Computed values

Within vdW-DF2, C4VW2Zr (C2/m) is found to have a volume of 11.4 Å³ per atom.

Within PBEsol, Co3Fe4Ni (Pmmm) is found to have a volume of 11.0 Å³ per atom.

Within optB88-vdW, CaO3Zn2 (Immm) (P = 10 GPa) is found to have a volume of 11.0 Å³ per atom.

Within r²SCAN, Al3As8Ga3In2 (P3m1) (P3m1 ordered phase, 20% dissimilar pairs) is found to have a volume of 24.2 Å³ per atom.

Within r²SCAN, BaCaAg2As2 (P-3m1) is found to have a volume of 24.9 Å³ per atom.

Within PET-MAD-S 1.6 (machine-learned potential), Al4BaPbSe4Te4 (C222) is found to have a volume of 31.5 Å³ per atom.

O4WZn (P1) was studied in PET-OMAD-S (machine-learned potential), where its volume equals 11.4 Å³ per atom. As measured, O4WZn (P2/c) has a volume of 11.07 Å³/atom (293 K, diffraction).

AsGa3In3P5 (P3m1) (ε_[1-100] = +1%, uniaxial) was studied in PBEsol, where its volume equals 23.3 Å³ per atom.

AsO8Sc2V (Amm2) was studied in HSE06, where its volume equals 13.1 Å³ per atom.

Ta4Mo (I4/m) was studied in PET-OMat-S (machine-learned potential), where its volume equals 17.7 Å³ per atom.

Within PET-OMat-S (machine-learned potential), Ni3Cu3Ga2 (Pmmm) (+1.5% biaxial strain in the (010) plane) is found to have a volume of 12.0 Å³ per atom.

Al4Ir3Pt (Im-3m) was studied in MACE-MPA-0 (machine-learned potential), where its volume equals 13.9 Å³ per atom.

MgGa (C2/m) (+0.8% uniaxial strain along [001]) was studied in BEEF-vdW, where its volume equals 20.0 Å³ per atom. Experimentally, unstrained MgGa (I41/a) has a volume of 19.16 Å³/atom (diffraction).

Al2LaO6Sc (R32) was studied in r²SCAN, where its volume equals 10.3 Å³ per atom.

Within r2SCAN+D3(BJ), HfS8Sn2Ti (P2/m) is found to have a volume of 22.0 Å³ per atom.

Within r²SCAN, SnSiO4 (F-43m) is found to have a volume of 22.2 Å³ per atom.